kesterite Ag2ZnSiS4 by r²SCAN → volume 20.8 Å³/atom
indium aluminum sulfide (InAlS3) (space group Cc) by HSE → volume 24.7 Å³/atom
calcium ruthenium iridium arsenide (CaRuIrAs2) (space group I-4m2) by OFR2 → volume 18.5 Å³/atom
cobalt gallium selenide (CoGa2Se4) (space group I-42m), ε_biax = -1.5% in the (001) plane by PET-OMat-S+D3(BJ) (machine-learned potential) → volume 23.0 Å³/atom
Ba2ZrGeO6 (space group Fm-3m) by rigid-ion Morse (force field) → volume 13.2 Å³/atom
titanium nitride (Ti3N) (space group R-3c) by r2SCAN+SOC → volume 13.8 Å³/atom
Sc-Co-Pb compound ScCo2Pb (space group Fm-3m) by r2SCAN+rVV10 → volume 15.4 Å³/atom
CdSe (space group Fm-3m), +2% biaxial strain in the (001) plane by HSE12 → volume 23.5 Å³/atom [expt.: unstrained CdSe (P63mc): volume = 28.05 Å³/atom (diffraction)]